Calculated properties

Compound; Space group; Case; Functional; Remark; V/N [Å³/atom]; measured
Cd4SSe2Te; Amm2; -; DFT-LDA; -; 28.2; -
Zn₃S₂Te; P3m1; -0.5% equibiaxial strain in (0001); PET-MAD-S 1.6 (machine-learned potential); -; 22.3; -
Ga2SeTe2; Imm2; at 4 GPa; DFT-LDA; -; 25.7; -
ZrTiGe₂; P2/m; -; r²SCAN; -; 17.7; -
MgCd2S2Te; P3m1; -; HSE; -; 27.7; -
argutite (GeO₂); -; uniaxial strain ε = +1% along [110]; DFT-LDA; -; 9.2; unstrained GeO2 (P42/mnm): volume 9.26 Å³/atom (diffraction)
NaGaO2; R-3m; -; r²SCAN; -; 12.3; NaGaO2 (Pna21): volume 13.12 Å³/atom (diffraction)
BaAgAl3; I4mm; -; optB88-vdW; -; 23.6; -
YSH; P6₃/mmc; -; GGA-PBEsol; -; 14.6; -
Hf₂InN; R3̄m; -; r2SCAN-L; -; 16.8; -
CaPd₇; Fm3̄m; -; GFN1-xTB (tight binding); -; 15.5; -
In₄B₃Sb₃As₄; R3m; -; PET-OMat-S (machine-learned potential); -; 24.2; -
LiH₃O₂; C2/m; -; PBEsol+D3; -; 6.9; volume 7.59 Å³/atom (diffraction)
ε-InSe; -; -; HSE06+D3; -; 30.1; -
As3AlN3Sb; Cm; -; r2SCAN-L; -; 17.2; -
Ti3Cu4; I4/mmm; -0.5% uniaxial strain along [001]; EAM (force field); doubtful: it relaxed to a cell whose proportions differ from the given one's by over 8%; 14.4; unstrained Ti3Cu4 (I4/mmm): volume 13.86 Å³/atom (diffraction)